| Formula | Space group | System | experiment | Theory | Remark | Result |
|---|---|---|---|---|---|---|
| Al5P4Sb | R3m | +0.5% biaxial strain in the (0001) plane | - | PBEsol | without LO-TO splitting | highest zone-center phonon 441 cm-1 |
| orthorhombic intermetallic NiCu | Amm2 | - | - | PBEsol+DMFT | - | largest lasting moment of a d shell in the paramagnet 0.276 μB; largest instantaneous moment of a d shell 1.003 μB; mass enhancement of the quasiparticles 2.073 |
| cubic strontium lead oxide Sr<sub>6</sub>PbO<sub>8</sub> | Fm-3m | - | - | MACE-MPA-0 (machine-learned potential) | - | shear modulus (Hill average) 47.49 GPa; Young's modulus (Hill average) 118.1 GPa; elastic constant C11 145.2 GPa; elastic constant C12 42.25 GPa; elastic constant C44 45.00 GPa; Poisson's ratio (Hill average) 0.243 |
| cubic intermetallic Ba<sub>3</sub>CaAu | Pm-3m | - | - | r²SCAN | - | resistivity at 300 K 41.9 μΩ cm |
| V2CO | I41/amd | - | - | HISS | - | theoretical band gap 0.00 eV |
| trigonal CuAsSe | P-3m1 | - | CuAsSe (Pbcn): volume 21.29 Å³/atom (diffraction) | r2SCAN+D3(BJ) | - | volume 21.1 Å³/atom |
| tetragonal lithium sodium silver iodide LiNaAg<sub>2</sub>I<sub>4</sub> | I-42m | - | - | r²SCAN | - | mean electronic relative permittivity 3.562; long-wavelength refractive index (mean over directions) 1.887; birefringence (extraordinary less ordinary index) -0.058 |
| monoclinic SrAg<sub>2</sub>SiSTe<sub>3</sub> | Cm | - | - | r2SCAN+rVV10 | doubtful: it relaxed to a cell whose proportions differ from the given one's by over 8% | formation energy -0.66 eV/atom |
| monoclinic PbSnSeS | C2/m | - | - | HSE06 | doubtful: the gap is so narrow that the bands may be inverted | electron effective mass 0.11 m_e |
| tetragonal potassium azide | - | -3% uniaxial strain along [100] | - | G0W0+BSE | - | binding energy of the lowest direct exciton 2.960 eV; refractive index at 589 nm with excitons 1.607 |
| MgCuZn2Se4 | I-42m | on the lattice of MgAgZn2Se4 | - | PET-OMAD-S (machine-learned potential) | without LO-TO splitting | highest zone-center phonon 246 cm-1 |
| orthorhombic intermetallic Y<sub>2</sub>Ag<sub>2</sub>Ga | Cmmm | - | - | r2SCAN+rVV10 | - | formation energy -0.41 eV/atom |
| rhombohedral HgIn<sub>4</sub>Sb<sub>4</sub>S | R3m | - | - | HISS | - | theoretical smallest direct gap 0.436 eV; hole mass (harmonic mean over directions) 0.093 m_e |
| Rh2As | Fm-3m | - | - | MS1 | - | density of states within about 0.2 eV of the Fermi level 0.323 states/eV per atom; mean Fermi velocity 8.700 10⁵ m/s |
| rhombohedral Ge<sub>5</sub>S<sub>2</sub>Se<sub>3</sub> | R-3m | - | - | SevenNet-0 (machine-learned potential) | - | formation energy -0.18 eV/atom |
| rhombohedral CdGa<sub>4</sub>Sb<sub>4</sub>Se | R3m | - | - | r²SCAN | - | lattice constant a 4.335 Å; lattice constant c 53.20 Å; density 5.508 g/cm³; mean distance to the nearest neighbour 2.616 Å |
| HgZn4Se2Te3 | R3m | - | - | PBEsol | - | volume 26.9 Å³/atom |
| MoZn7 | Fm-3m | - | - | optPBE-vdW | - | density of states within about 0.2 eV of the Fermi level 0.304 states/eV per atom |
| monoclinic Ti<sub>3</sub>GeO<sub>8</sub> | C2/m | - | - | LDA | doubtful: it includes the strain energy of another functional's geometry | formation energy -3.09 eV/atom |
| Hf2ZrMoN4 | Pmmm | - | - | r2SCAN+D3(BJ) | - | volume 11.2 Å³/atom |
| Sc3GeSe2 | Immm | - | - | r2SCAN-L | - | volume 20.6 Å³/atom |
| orthorhombic W<sub>2</sub>CSi | Pmn2<sub>1</sub> | - | - | MACE-MPA-0 (machine-learned potential) | - | bulk modulus 236 GPa |
| orthorhombic CaCu<sub>2</sub>SiS<sub>2</sub>Se<sub>2</sub> | Fmm2 | - | - | PBEsol | doubtful: it relaxed to a cell whose proportions differ from the given one's by over 8%; without LO-TO splitting | highest zone-center phonon 497 cm-1 |
| rhombohedral silver strontium phosphide Ag<sub>4</sub>SrP<sub>2</sub> | R-3m | - | - | HISS | doubtful | theoretical smallest direct gap 0.213 eV |